DFT results

IKNiS<sub>6</sub> (P312) by DFT (PBEsol) → volume 26 Å³ per atom
Ge<sub>2</sub>SnTe<sub>3</sub> (C2/m) by DFT (PBE) → volume 29 Å³ per atom
Co3S4 (Fd-3m), +0.8% uniaxial strain along [001] by RPBE → volume 15 Å³ per atom; vs expt.: unstrained Co3S4 (Fd-3m): volume = 14.84 Å³/atom (diffraction)
magnesium beryllium sulfide MgBeS<sub>4</sub> (P2<sub>1</sub>/c) by DFT (PBE) → volume 17 Å³ per atom
HfZrSi2 (Pmc21) by SevenNet-l3i5 (machine-learned potential) → volume 18 Å³ per atom
TiTaNbCo<sub>9</sub> intermetallic (P4mm), (100) in-plane biaxial strain of +1.6% by DFT (PBE) → volume 12 Å³ per atom
MgCdHgSe3 (P3m1) by PET-MAD-S 1.6 (machine-learned potential) → volume 28 Å³ per atom
lead zirconium tin oxide Pb<sub>2</sub>ZrSnO<sub>6</sub> (Amm2), (100) in-plane biaxial strain of -2% by MACE-MPA-0 (machine-learned potential) → volume 14 Å³ per atom